First-principles data

GaCsO2 [C2/c]; HSE06; calculated smallest direct gap: 4.76 eV
AsSeCl [P21/c]; HSE06; calculated smallest direct gap: 2.46 eV
Sc2MgF8 [Amm2]; HSE06; calculated smallest direct gap: 7.08 eV
skutterudite cobalt triphosphide; HSE06; calculated smallest direct gap: 0.58 eV
Ge2BO3Br [P321]; HSE06; calculated smallest direct gap: 4.17 eV
HgBiF3 [R3m]; HSE06; calculated smallest direct gap: 3.25 eV
Li2BaSrBi2 [P-3m1]; HSE06; calculated smallest direct gap: 1.18 eV
sodium ditungstate [P-1]; HSE06; calculated smallest direct gap: 5.24 eV
calcium hydride fluoride [P4/nmm]; HSE06; calculated smallest direct gap: 3.81 eV
antifluorite potassium hexachloropalladate; HSE06; calculated smallest direct gap: 2.17 eV
double perovskite ZnSr2TeO6 [I4/m]; HSE06; calculated smallest direct gap: 3.63 eV; density: 6.13 g/cc; formation energy ΔEcp relative to the most competing phases: 26 meV/atom [measured: ZnSr2TeO6 (C2/m): band gap 4.14 eV (powder, 298 K, diffuse reflectance)]
cubic perovskite CaKH3; r2SCAN+rVV10; calculated smallest direct gap: 3.77 eV